DFT results

Measurements on unstrained CoSi2 (cubic, Fm-3m) find a density of 4.95 g/cm³. Measurements on unstrained CoSi2 (fluorite, Fm-3m) find a = 5.36 Å (298 K). We ran PBEsol on fluorite-type CoSi₂ (Fm-3m, cubic) (under biaxial strain of -1.5% in the (111) plane) and found that its a-axis lattice constant is 5.282 Å, its density is 5.192 g/cm³, its avg. NN distance rNN is 2.281 Å, its shortest Co–X distance (X in the first shell) is 2.281 Å, its maximum distance from Co to its first-shell neighbors is 2.305 Å and its strain along the (111) plane normal is 1.231 %.
We ran PBE on hexagonal ZrTiC₂ (P-6m2, hexagonal) and found that its a-axis lattice constant is 3.329 Å, its c is 4.796 Å, its density is 5.886 g/cm³ and its avg. NN distance rNN is 2.087 Å.
When tetragonal Ag₅FCl₄ (I4/mmm, tetragonal) is calculated with PBEsol, the a-axis lattice constant is 8.867 Å, the c is 5.200 Å, the density is 5.688 g/cm³, the avg. NN distance rNN is 2.511 Å, the shortest F–X distance (X in the first shell) is 2.420 Å and the maximum distance from F to its first-shell neighbors is 2.600 Å.
We ran PBE on a sheet of InI and found that its a-axis lattice constant is 4.941 Å, its avg. NN distance rNN is 3.240 Å, its thickness t measured between outermost atomic centres is 3.443 Å, its shortest In–X distance (X in the first shell) is 3.240 Å and its maximum distance from In to its first-shell neighbors is 3.499 Å.
We ran PBE on TaNbN2 (C2) and found that its a-axis lattice constant is 10.78 Å, its b-axis length is 5.237 Å, its c is 5.836 Å, its density is 10.85 g/cm³, its avg. NN distance rNN is 2.091 Å and its interaxial angle β in the conventional cell is 122.8 °.
We ran LDA on orthorhombic TiPtSi₂ (Pmma, orthorhombic) and found that its a-axis lattice constant is 6.940 Å, its b-axis length is 3.756 Å, its c is 4.228 Å, its density is 9.014 g/cm³ and its avg. NN distance rNN is 2.557 Å.
As measured, Ti (fcc, Fm-3m) has a = 4.02 Å (film, nanostructure, nanocrystalline, initial growth stage, ion-beam sputtered). As measured, Ti (hex, P63/mmc) has a density of 4.51 g/cm³. When face-centered cubic Ti is calculated with PBEsol, the a-axis lattice constant is 4.054 Å, the density is 4.771 g/cm³, the avg. NN distance rNN is 2.867 Å, the shortest Ti–X distance (X in the first shell) is 2.867 Å and the maximum distance from Ti to its first-shell neighbors is 2.867 Å.
We ran PBEsol on trigonal GeSiC (P3m1, trigonal) and found that its a-axis lattice constant is 3.284 Å, its c is 8.848 Å, its density is 4.529 g/cm³ and its avg. NN distance rNN is 2.014 Å.
We ran PBE on orthorhombic KLaCrO₄ (Cmmm, orthorhombic) (without spin polarization) and found that its a-axis lattice constant is 5.342 Å, its b-axis length is 12.88 Å, its c is 5.323 Å, its density is 5.333 g/cm³ and its avg. NN distance rNN is 2.102 Å.
When Na5LiSe6 (P-62m) (+1.6% uniaxial strain along [001]) is calculated with PBEsol, the a-axis lattice constant is 7.838 Å, the c is 5.481 Å, the density is 3.353 g/cm³, the avg. NN distance rNN is 2.707 Å, the shortest Na–X distance (X in the first shell) is 2.953 Å and the maximum distance from Na to its first-shell neighbors is 3.098 Å.
We ran r2SCAN on trigonal MgZn₃O₄ (P3m1, trigonal) (under biaxial strain of -0.5% in the (0001) plane) and found that its a-axis lattice constant is 3.235 Å, its c is 10.42 Å, its density is 5.002 g/cm³, its avg. NN distance rNN is 1.969 Å, its shortest Zn–X distance (X in the first shell) is 1.970 Å and its maximum distance from Zn to its first-shell neighbors is 1.984 Å.
We ran PBEsol on orthorhombic WTiO₄ (Cmmm, orthorhombic) (under biaxial strain of -1.5% in the (100) plane) and found that its a-axis lattice constant is 6.659 Å, its b-axis length is 6.748 Å, its c is 2.792 Å, its density is 7.827 g/cm³, its avg. NN distance rNN is 1.950 Å and its maximum distance from O to its first-shell neighbors is 1.994 Å.
In the lab, HgAl2Se4 (defect chalcopyrite, I-4) at ambient pressure shows a = 5.708, c = 10.74 Å (298 K). In the lab, HgAl2Se4 (spinel, Fd-3m) shows a density of 6.06 g/cm³ (metastable high-pressure phase, X-ray density). When defect chalcopyrite HgAl₂Se₄ (2 GPa) is calculated with PBEsol, the a-axis lattice constant is 5.635 Å, the c is 10.65 Å, the density is 5.603 g/cm³, the avg. NN distance rNN is 2.426 Å and the average Se-site bond length (3 nearest neighbors) is 2.474 Å.
Experiment gives unstrained W2C (Cd(OH)2 type, P-3m1) a = 2.98, c = 4.71 Å (electron diffraction). Experiment gives unstrained W2C (Mo2C type, P-3m1) a density of 17.34 g/cm³ (x-ray). We ran PBEsol on α-W₂C (P-3m1, trigonal) (under biaxial strain of -1.6% in the (0001) plane) and found that its a-axis lattice constant is 2.983 Å, its c is 4.721 Å, its density is 17.33 g/cm³, its avg. NN distance rNN is 2.107 Å, its shortest W–X distance (X in the first shell) is 2.107 Å and its maximum distance from W to its first-shell neighbors is 2.107 Å.
When orthorhombic ZnSnO₂ (Imma, orthorhombic) (6 GPa) is calculated with r2SCAN, the a-axis lattice constant is 5.367 Å, the b-axis length is 5.482 Å, the c is 8.036 Å, the density is 6.071 g/cm³, the avg. NN distance rNN is 2.041 Å and the shortest Sn–X distance (X in the first shell) is 2.179 Å.
Experiment gives Mn3Ga (D0_3, Fm-3m) a = 5.91 Å (cubic, out-of-plane parameter, film on V (001)). Experiment gives Mn3Ga (tetragonal, I4/mmm) a density of 7184 kg/m³ (300 K, from X-ray cell). When cubic Mn₃Ga (Fm-3m, cubic) (without spin polarization) is calculated with PBEsol, the a-axis lattice constant is 5.618 Å, the density is 8.785 g/cm³ and the avg. NN distance rNN is 2.433 Å.
We ran PBEsol on monoclinic ZnSnAl₄O₈ (C2/m, monoclinic) (under biaxial strain of +1.5% in the (001) plane) and found that its a-axis lattice constant is 10.24 Å, its b-axis length is 6.109 Å, its c is 5.786 Å, its density is 4.631 g/cm³, its avg. NN distance rNN is 1.903 Å and its shortest Sn–X distance (X in the first shell) is 2.284 Å.
We ran r2SCAN on orthorhombic MoPAs (Cmc2₁, orthorhombic) and found that its a-axis lattice constant is 3.202 Å, its b-axis length is 11.51 Å, its c is 5.155 Å, its density is 7.053 g/cm³, its avg. NN distance rNN is 2.354 Å and its shortest P–X distance (X in the first shell) is 2.291 Å.
When NiSe (phase not stated) at ambient pressure is measured, the density is 7.2 g/cm³ (300 K). When cubic NiSe (Fm-3m, cubic) (3 GPa) is calculated with PBEsol, the a-axis lattice constant is 4.868 Å, the density is 7.925 g/cm³, the avg. NN distance rNN is 2.434 Å and the average Ni-site bond length (6 nearest neighbors) is 2.434 Å.
We ran PBEsol on rhombohedral InGa₄P₄Sb (R3m, rhombohedral) and found that its a-axis lattice constant is 4.002 Å, its c is 49.18 Å, its density is 4.669 g/cm³, its avg. NN distance rNN is 2.398 Å, its shortest In–X distance (X in the first shell) is 2.496 Å and its maximum distance from In to its first-shell neighbors is 2.541 Å.
When trigonal VFeC (P3m1, trigonal) is calculated with PBEsol, the a-axis lattice constant is 2.861 Å, the c is 4.151 Å, the density is 6.705 g/cm³, the avg. NN distance rNN is 1.928 Å, the shortest V–X distance (X in the first shell) is 1.997 Å and the maximum distance from V to its first-shell neighbors is 1.997 Å.
In the lab, Ca3PCl3 (Pm-3m) shows a = 5.683 Å (diffraction). When cubic Ca₃PCl₃ is calculated with PBE, the a-axis lattice constant is 5.713 Å, the density is 2.293 g/cm³ and the avg. NN distance rNN is 2.857 Å.
When tetragonal K₂HF (P4/mmm, tetragonal) (under biaxial strain of +2% in the (110) plane) is calculated with PBEsol, the a-axis lattice constant is 3.857 Å, the c is 5.516 Å, the density is 1.988 g/cm³, the avg. NN distance rNN is 2.689 Å, the shortest H–X distance (X in the first shell) is 2.689 Å and the maximum distance from H to its first-shell neighbors is 2.765 Å.
When MgFeO3 (R-3) (-2% uniaxial strain along [0001]) is calculated with PBEsol, the a-axis lattice constant is 4.925 Å, the c is 13.30 Å, the density is 4.570 g/cm³, the avg. NN distance rNN is 1.894 Å, the shortest Fe–X distance (X in the first shell) is 1.867 Å and the maximum distance from Fe to its first-shell neighbors is 1.876 Å.